First-principles data

When MoNb4Ge3 (I4/mcm) is calculated with PET-MAD-S 1.6 (machine-learned potential), the polycrystalline shear modulus in the Voigt-Reuss-Hill approximation is 93.94 GPa, the VRH-averaged elastic modulus E is 238.7 GPa, the C11 is 327.4 GPa, the C12 is 112.7 GPa, the C13 is 94.95 GPa and the C33 is 304.0 GPa. When CoZn (Pmmn) (on the lattice of PdZn) is calculated with vdW-DF-cx, the net magnetization is 0.74 μB/atom. As measured, unstrained PbO2 (rutile, P42/mnm) has a = 4.955, c = 3.383 Å (powder, neutron diffraction). As measured, unstrained PbO2 (β, P42/mnm) has a density of 9.375 g/cm³ (single crystal). We ran r2SCAN on rutile PbO2 (-0.5% biaxial strain in the (110) plane) and found that its lattice constant a is 4.986 Å, its c lattice constant is 3.395 Å, its density is 9.410 g/cc, its average nearest-neighbor distance ⟨dNN⟩ is 2.165 Å, its minimum first-shell coordination distance d_min of O is 2.158 Å and its maximum distance from O to its first-shell neighbors is 2.179 Å. We ran HSE06 on Pb4MnNi3La2 (P-4m2) (remark: not the ground state) and found that its DOS within ~0.2 eV of EF is 0.419 states/eV per atom and its max. atomic spin moment ms is 4.452 μ_B. We ran PBEsol+SOC on Sn2PtCo2Pd (P3m1) and found that its DOS within ~0.2 eV of EF is 0.791 states/eV per atom, its max. atomic spin moment ms is 1.236 μ_B and its largest absolute orbital contribution to an atom's magnetic moment is 0.079 μ_B. When AgV7 (I4/mmm) is calculated with MACE-MPA-0 (machine-learned potential), the V/N is 13.9 Å^3/atom. As measured, C12H8N2O4 (P-1) has a volume of 9.78 Å³/atom (298 K, diffraction). When C12H8N2O4 (P-1) is calculated with r2SCAN+D3(BJ), the V/N is 9.2 Å^3/atom. We ran TASK on AlRbS2 (Ama2) and found that its median photon energy of the optical transitions is 9.425 eV. When MoBiN3 (Ama2) (-1% uniaxial strain along [100]) is calculated with PBEsol, the V/N is 15.3 Å^3/atom. We ran r2SCAN on AlLuB2O6 (R-3) (+2.4% biaxial strain in the (0001) plane) and found that its V/N is 9.8 Å^3/atom. When BiSr2SbO6 (R-3) (at 4 GPa) is calculated with rSCAN, the orientationally averaged effective hole mass (harmonic average) is 1.034 m_0. We ran HSE06 on TaW2SiMo2 (I4/mmm) and found that its formation energy from the elements is 0.00 eV atom⁻¹. We ran PBEsol+D3(BJ) on C6H6Se4 (P21) and found that its computed Eg^dir is 0.874 eV. Experimentally, unstrained SrSiO3 (C2/c) has a volume of 14.87 Å³/atom (293 K, diffraction). We ran PBEsol on cubic perovskite SrSiO3 (-1.5% biaxial strain in the (001) plane) and found that its V/N is 9.6 Å^3/atom. When GeClF3 (Cmc21) (at 3 GPa) is calculated with optB88-vdW, the effective mass of electrons is 0.59 m_0. When SnPbTe2 (P2/m) is calculated with r2SCAN, the relative energy E_rel (reference: C2/m ordering) is 2.744 meV/atom. We ran HSE06 on ZnAuCo2Ba4 (P-6m2) (on the lattice of Ba4Rh2AuZn) and found that its net magnetization is 0.44 μB/atom. We ran BLYP+D3 on Rb3K3H4Cl2 (C2) (remark: doubtful) and found that its orientationally averaged effective hole mass (harmonic average) is 2.683 m_0. When LuMg2SbO6 (R3) is calculated with PBEsol, the bulk modulus B is 154 GPa. When L12 InNi3 (+3.6% shear strain between [110] and [001]) is calculated with PBEsol+DMFT, the largest long-lived d-shell local moment in the paramagnetic state is 0.200 μ_B, the largest instantaneous d-electron local moment is 1.000 μ_B and the effective mass enhancement is 1.891. We ran LDA on Ca2NCl (R-3m) and found that its V/N is 17.9 Å^3/atom. When FeCdC2O6 (R-3) (spins alternating (10-10) planes) is calculated with PBEsol, the net magnetization is 0.00 μB/atom. When SnCu2Pd2 (C2/m) (+1% biaxial strain in the (001) plane) is calculated with PBEsol, the V/N is 14.5 Å^3/atom. When MgCr5Se8 (F-43m) is calculated with r2SCAN, the DOS within ~0.4 eV of EF is 0.275 states/eV per atom, the spin polarization around the Fermi energy is 99.87 % and the max. atomic spin moment ms is 3.751 μ_B.